First-principles data

chromium aluminum carbide MAX phase in P6_3/mmc was studied in r2SCAN, where its C33 equals 389.3 GPa, its C44 equals 155.2 GPa, its Poisson's ratio (Voigt–Reuss–Hill average) equals 0.203, its longitudinal sound speed in the polycrystalline material equals 8.643 km s⁻¹, its transverse acoustic velocity vT in polycrystalline form equals 5.275 km s⁻¹ and its Debye temperature from elastic constants equals 782.4 K. As measured, it has a Poisson's ratio of 0.2, a longitudinal speed of sound of 7550 m/s (211 MAX phase), a transverse speed of sound of 4770 m/s (211 MAX phase) and a Debye temperature of 673 K (polycrystal, calorimetric, low-temperature heat capacity).

Within r2SCAN, GaInPSb in P3m1 is found to have a C33 of 134.2 GPa, a C44 of 26.35 GPa, a Poisson's ratio (Voigt–Reuss–Hill average) of 0.262, a Vickers hardness HV from an empirical formula of 5.165 GPa, a longitudinal sound speed in the polycrystalline material of 4.543 km s⁻¹ and a transverse acoustic velocity vT in polycrystalline form of 2.580 km s⁻¹.

Within r2SCAN, InAgZr in P-62m is found to have a C33 of 134.0 GPa, a C44 of 65.16 GPa, a Poisson's ratio (Voigt–Reuss–Hill average) of 0.307, a longitudinal sound speed in the polycrystalline material of 4.485 km s⁻¹, a transverse acoustic velocity vT in polycrystalline form of 2.367 km s⁻¹ and a Debye temperature from elastic constants of 288.3 K.

In3Se2S in P3m1 (at 3 GPa) was studied in rev-vdW-DF2, where its C33 equals 71.64 GPa, its C44 equals 18.39 GPa and its Poisson's ratio (Voigt–Reuss–Hill average) equals 0.310.

Within r2SCAN, Pd6Ta7 in R-3m (cell parameters taken from Ta7Ni6) is found to have a C33 of 638.5 GPa, a C44 of 108.8 GPa, a Poisson's ratio (Voigt–Reuss–Hill average) of 0.336, a longitudinal sound speed in the polycrystalline material of 6.038 km s⁻¹, a transverse acoustic velocity vT in polycrystalline form of 3.000 km s⁻¹ and a Debye temperature from elastic constants of 413.4 K.

Within PBEsol, TiRu4W3 in I4/mmm (cell parameters taken from Nb3Ru4Ti) is found to have a C33 of 320.2 GPa, a C44 of 98.42 GPa, a Poisson's ratio (Voigt–Reuss–Hill average) of 0.358, a longitudinal sound speed in the polycrystalline material of 5.070 km s⁻¹, a transverse acoustic velocity vT in polycrystalline form of 2.385 km s⁻¹ and a Debye temperature from elastic constants of 322.9 K.

PtCo2V3 in P4/mmm (cell parameters taken from V3Rh2Pt) was studied in r2SCAN, where its C33 equals 268.8 GPa, its C44 equals 84.99 GPa, its Poisson's ratio (Voigt–Reuss–Hill average) equals 0.304, its longitudinal sound speed in the polycrystalline material equals 5.151 km s⁻¹, its transverse acoustic velocity vT in polycrystalline form equals 2.731 km s⁻¹ and its Debye temperature from elastic constants equals 380.7 K.

Within HSE06+D3, SrI2 in R-3m is found to have a C33 of 8.86 GPa, a C44 of 2.55 GPa and a Poisson's ratio (Voigt–Reuss–Hill average) of 0.276.

Within PBEsol, PdNiRu2Si2 in P4/mmm is found to have a C33 of 343.3 GPa, a C44 of 102.4 GPa, a Poisson's ratio (Voigt–Reuss–Hill average) of 0.322, a longitudinal sound speed in the polycrystalline material of 6.106 km s⁻¹, a transverse acoustic velocity vT in polycrystalline form of 3.126 km s⁻¹ and a Debye temperature from elastic constants of 448.2 K.

Within PBEsol, Sc2Co4SnGe in P4/nmm (on the lattice of Sc2Ir4SnGe) is found to have a C33 of 105.6 GPa, a C44 of 44.41 GPa, a Poisson's ratio (Voigt–Reuss–Hill average) of 0.245, a longitudinal sound speed in the polycrystalline material of 4.529 km s⁻¹, a transverse acoustic velocity vT in polycrystalline form of 2.633 km s⁻¹ and a Debye temperature from elastic constants of 348.2 K.

AlNi2NaSe4 in I-42m was studied in PBEsol, where its C33 equals 42.32 GPa, its C44 equals 9.65 GPa, its Poisson's ratio (Voigt–Reuss–Hill average) equals 0.376, its longitudinal sound speed in the polycrystalline material equals 3.917 km s⁻¹, its transverse acoustic velocity vT in polycrystalline form equals 1.746 km s⁻¹ and its Debye temperature from elastic constants equals 214.3 K.

HfTa2Sr3O9 in P-3m1 was studied in PBEsol, where its C33 equals 264.2 GPa, its C44 equals 121.0 GPa, its Poisson's ratio (Voigt–Reuss–Hill average) equals 0.306, its longitudinal sound speed in the polycrystalline material equals 6.164 km s⁻¹, its transverse acoustic velocity vT in polycrystalline form equals 3.260 km s⁻¹ and its Debye temperature from elastic constants equals 458.5 K.

Within PBEsol, Al2Cr3ZrC2 in P3m1 is found to have a C33 of 312.3 GPa, a C44 of 133.9 GPa, a Poisson's ratio (Voigt–Reuss–Hill average) of 0.216, a longitudinal sound speed in the polycrystalline material of 7.768 km s⁻¹, a transverse acoustic velocity vT in polycrystalline form of 4.672 km s⁻¹ and a Debye temperature from elastic constants of 668.5 K.

Within LDA, WMnN2 in P6_3/mmc is found to have a C33 of 656.4 GPa, a C44 of 175.3 GPa, a largest local magnetic moment (spin contribution) of 1.979 Bohr magnetons, a MAE per atom (> 0 for easy axis) of -0.237 meV atom⁻¹, a Ku of -4.251 MJ/m³ and a M_orb for the most magnetic atomic species of 0.030 Bohr magnetons.

Within PBEsol, SrZnBiH in P3m1 is found to have a C33 of 55.51 GPa, a C44 of 30.36 GPa, a Poisson's ratio (Voigt–Reuss–Hill average) of 0.223, a longitudinal sound speed in the polycrystalline material of 3.447 km s⁻¹, a transverse acoustic velocity vT in polycrystalline form of 2.057 km s⁻¹ and a Debye temperature from elastic constants of 242.8 K.

Within HSE06+D3(BJ), TaZrSe2Te2 in P-3m1 is found to have a C33 of 80.50 GPa, a C44 of 32.38 GPa and a Poisson's ratio (Voigt–Reuss–Hill average) of 0.176.

Ga4ZnPd3Sr2 in P-4m2 was studied in r2SCAN, where its C33 equals 100.8 GPa, its C44 equals 27.10 GPa, its Poisson's ratio (Voigt–Reuss–Hill average) equals 0.382, its longitudinal sound speed in the polycrystalline material equals 3.940 km s⁻¹, its transverse acoustic velocity vT in polycrystalline form equals 1.723 km s⁻¹ and its Debye temperature from elastic constants equals 213.3 K.

titanium nitride bromide in R-3m was studied in rev-vdW-DF2, where its C33 equals 50.64 GPa, its C44 equals 7.54 GPa and its Poisson's ratio (Voigt–Reuss–Hill average) equals 0.312.

mu-Ni7Ta6 was studied in PBEsol, where its C33 equals 422.7 GPa, its C44 equals 91.76 GPa, its Poisson's ratio (Voigt–Reuss–Hill average) equals 0.301, its longitudinal sound speed in the polycrystalline material equals 5.192 km s⁻¹, its transverse acoustic velocity vT in polycrystalline form equals 2.768 km s⁻¹ and its Debye temperature from elastic constants equals 387.3 K.

Within r2SCAN, copper(I) tetrabromoaluminate in I-4 is found to have a C33 of 23.25 GPa, a C44 of 12.34 GPa, a Poisson's ratio (Voigt–Reuss–Hill average) of 0.217, a longitudinal sound speed in the polycrystalline material of 2.310 km s⁻¹, a transverse acoustic velocity vT in polycrystalline form of 1.389 km s⁻¹ and a Debye temperature from elastic constants of 148.0 K.

Within PBEsol, Ti8MgPdZn2 in I4/mmm is found to have a C33 of 137.6 GPa, a C44 of 84.12 GPa, a Poisson's ratio (Voigt–Reuss–Hill average) of 0.335, a longitudinal sound speed in the polycrystalline material of 5.622 km s⁻¹, a transverse acoustic velocity vT in polycrystalline form of 2.801 km s⁻¹ and a Debye temperature from elastic constants of 370.4 K.

NiRhP in P4/nmm was studied in LDA, where its C33 equals 493.9 GPa, its C44 equals 99.72 GPa, its Poisson's ratio (Voigt–Reuss–Hill average) equals 0.336, its longitudinal sound speed in the polycrystalline material equals 6.626 km s⁻¹, its transverse acoustic velocity vT in polycrystalline form equals 3.291 km s⁻¹ and its Debye temperature from elastic constants equals 487.3 K.

Pt2TiZrSi2 in R3m was studied in HSE06, where its C33 equals 298.8 GPa, its C44 equals 69.08 GPa, its Poisson's ratio (Voigt–Reuss–Hill average) equals 0.310, its longitudinal sound speed in the polycrystalline material equals 5.540 km s⁻¹, its transverse acoustic velocity vT in polycrystalline form equals 2.905 km s⁻¹ and its Debye temperature from elastic constants equals 371.0 K.

SnPbMgTe3 in P3m1 was studied in BEEF-vdW, where its C33 equals 60.45 GPa, its C44 equals 26.57 GPa, its Poisson's ratio (Voigt–Reuss–Hill average) equals 0.270, its longitudinal sound speed in the polycrystalline material equals 3.270 km s⁻¹, its transverse acoustic velocity vT in polycrystalline form equals 1.836 km s⁻¹ and its Debye temperature from elastic constants equals 190.3 K.

Within PBEsol, ZnHfO3 in R-3 is found to have a C33 of 223.1 GPa, a C44 of 26.81 GPa, a Poisson's ratio (Voigt–Reuss–Hill average) of 0.389, a longitudinal sound speed in the polycrystalline material of 5.157 km s⁻¹, a transverse acoustic velocity vT in polycrystalline form of 2.198 km s⁻¹ and a Debye temperature from elastic constants of 328.6 K.

Within r2SCAN, Al5Ag2Ti in I4/mmm (cell parameters taken from TiCo2Al5) is found to have a C33 of 259.0 GPa, a C44 of 140.8 GPa, a Poisson's ratio (Voigt–Reuss–Hill average) of 0.323, a longitudinal sound speed in the polycrystalline material of 7.413 km s⁻¹, a transverse acoustic velocity vT in polycrystalline form of 3.788 km s⁻¹ and a Debye temperature from elastic constants of 530.4 K.

Within rev-vdW-DF2, zirconium disulfide in R-3m is found to have a C33 of 37.39 GPa, a C44 of 5.37 GPa and a Poisson's ratio (Voigt–Reuss–Hill average) of 0.266.

Within r2SCAN, Sn4NiAuPd2 in P-3m1 is found to have a C33 of 147.2 GPa, a C44 of 60.19 GPa, a Poisson's ratio (Voigt–Reuss–Hill average) of 0.370, a longitudinal sound speed in the polycrystalline material of 3.952 km s⁻¹, a transverse acoustic velocity vT in polycrystalline form of 1.796 km s⁻¹ and a Debye temperature from elastic constants of 222.3 K.

Within r2SCAN, SnSi8C in R3m is found to have a C33 of 223.2 GPa, a C44 of 54.06 GPa, a Poisson's ratio (Voigt–Reuss–Hill average) of 0.251, a Vickers hardness HV from an empirical formula of 8.306 GPa, a longitudinal sound speed in the polycrystalline material of 7.376 km s⁻¹ and a transverse acoustic velocity vT in polycrystalline form of 4.255 km s⁻¹.

MoNb2Ge2 in P4/mbm was studied in PBEsol, where its C33 equals 274.1 GPa, its C44 equals 135.0 GPa, its Poisson's ratio (Voigt–Reuss–Hill average) equals 0.279, its longitudinal sound speed in the polycrystalline material equals 6.190 km s⁻¹, its transverse acoustic velocity vT in polycrystalline form equals 3.425 km s⁻¹ and its Debye temperature from elastic constants equals 451.6 K.

Within PBEsol, Au2Nb3 in I4/mmm is found to have a C33 of 301.7 GPa, a C44 of 64.43 GPa, a Poisson's ratio (Voigt–Reuss–Hill average) of 0.348, a longitudinal sound speed in the polycrystalline material of 4.681 km s⁻¹, a transverse acoustic velocity vT in polycrystalline form of 2.259 km s⁻¹ and a Debye temperature from elastic constants of 292.5 K.

ZrLa4N5 in I4/m was studied in PBEsol, where its C33 equals 235.2 GPa, its C44 equals 72.06 GPa, its Poisson's ratio (Voigt–Reuss–Hill average) equals 0.276, its longitudinal sound speed in the polycrystalline material equals 5.826 km s⁻¹, its transverse acoustic velocity vT in polycrystalline form equals 3.242 km s⁻¹ and its Debye temperature from elastic constants equals 422.1 K.